First-principles data

[MS-PBEl] monoclinic InAl₃N₃Sb in Cm: mean atomic volume = 16.2 Å³/atom
[PET-OMat-S (machine-learned potential)] monoclinic Ti₂PtNi in P2₁/m: mean atomic volume = 14.6 Å³/atom
[EAM (force field)] tetragonal MgTi₂Pt₉ in P4/mmm: mean atomic volume = 15.5 Å³/atom
[DFT-PBEsol] tetragonal LuCu₂O₄ in I4₁/a: mean atomic volume = 10.4 Å³/atom
[MACE-MPA-0 (machine-learned potential)] tetragonal NiCu₄ in P4₂/m: mean atomic volume = 11.8 Å³/atom
[LC-ωPBE] InB3SbAs3 in P1: mean atomic volume = 17.2 Å³/atom
[r2SCAN+D3(BJ)] monoclinic Ga₃BN₂Sb₂ in Pm: mean atomic volume = 16.8 Å³/atom
[DFT-PBEsol] orthorhombic NiCuAl in Imma, at p = 4.5 GPa: mean atomic volume = 11.9 Å³/atom
[DFT-r2SCAN] FeSi in P21/c, +1.6% uniaxial strain along [100]: mean atomic volume = 10.9 Å³/atom
[DFT (LDA)] body-centered cubic SF₆, at p = 6 GPa (remark: doubtful: the pseudopotential, basis or grid may have caused an error): mean atomic volume = 10.7 Å³/atom [observed: SF6 (C2/m) at ambient pressure: volume = 12.64 Å³/atom (diffraction)]
[rev-vdW-DF2] hexagonal SbCl₅ in P6₃/mmc, at p = 1.5 GPa: mean atomic volume = 28.4 Å³/atom [observed: SbCl5 (P63/mmc) at ambient pressure: volume = 32.43 Å³/atom (diffraction)]
[rigid-ion Morse (force field)] monoclinic BaSr₂Mg₃O₆ in C2: mean atomic volume = 16.2 Å³/atom
[DFT-r2SCAN] PdAgF4 in C2/m: mean atomic volume = 14.6 Å³/atom
[DFT-r2SCAN] rhombohedral VPt₂Al₄ in R3̄m, uniaxial strain ε = +2% along [11̄00] (remark: not the ground state): mean atomic volume = 15.6 Å³/atom
[SevenNet-0 (machine-learned potential)] tetragonal MnAu₄Mg₃ in I4/mmm, (001) in-plane biaxial strain of +0.75%: mean atomic volume = 17.6 Å³/atom
[DFT-PBEsol] B2 PdAl in Pm3̄m: mean atomic volume = 14.1 Å³/atom
[DFT-HSE06] orthorhombic Gd₃Pb₇ in Cmmm: mean atomic volume = 28.8 Å³/atom
[LAK] Mo2Al3 in I4/mmm: mean atomic volume = 15.7 Å³/atom
[SevenNet-l3i5 (machine-learned potential)] MnCu14Ge in P4/mmm: mean atomic volume = 12.3 Å³/atom
[DFT-PBEsol] trigonal Ti₃MoGe₂ in P3̄m1: mean atomic volume = 15.0 Å³/atom
[PET-OMAD-S (machine-learned potential)] Pd3Au2Ga2 in C2/m: mean atomic volume = 15.6 Å³/atom
[rev-vdW-DF2] trigonal Hf₃TaS₂Se₄Te₂ in P3m1: mean atomic volume = 24.5 Å³/atom
[DFT-PBEsol] tetragonal CeCoNiAs₂ in P4/nmm, uniaxial strain ε = -2.4% along [110]: mean atomic volume = 15.5 Å³/atom
[DFT-PBEsol] monoclinic Nb₁₀Mo in C2/m: mean atomic volume = 17.3 Å³/atom
[PET-OMAD-S (machine-learned potential)] Mg3Hg5S8 in R3m, at 2 GPa: mean atomic volume = 23.4 Å³/atom
[DFT-r2SCAN] orthorhombic La₃Rh₂InGa₂ in Amm2: mean atomic volume = 24.2 Å³/atom
[BEEF-vdW] cubic Ti₂MoNi in Fm3̄m: mean atomic volume = 14.7 Å³/atom
[DFT-HSE06] orthorhombic Na₂SiS₃ in Cmc2₁: mean atomic volume = 24.0 Å³/atom
[DFT-PBEsol] La2Pt4InSi3 in P-4m2, +2% biaxial strain in the (001) plane: mean atomic volume = 19.2 Å³/atom
[DFT-PBEsol] orthorhombic Ir₃B₂ in Imma, uniaxial strain ε = -1.5% along [001]: mean atomic volume = 11.5 Å³/atom
[rVV10] monoclinic SiH₃F in P2₁/c: mean atomic volume = 12.5 Å³/atom
[DFT (LDA)] Ca2Ni3CuSnSi in P3m1: mean atomic volume = 17.6 Å³/atom